First-principles data

## tetragonal MgCl2 (P4_2/mnm), +2% biaxial strain in the (001) plane
MACE-MPA-0 (machine-learned potential) results
average volume per atom: 23.1 Å³/atom
lab value: unstrained MgCl2 (P-3m1): volume 22.68 Å³/atom (diffraction)

## gahnite (ZnAl2O4), -2.4% biaxial strain in the (001) plane
r2SCAN results
CBM effective mass: 0.38 m_e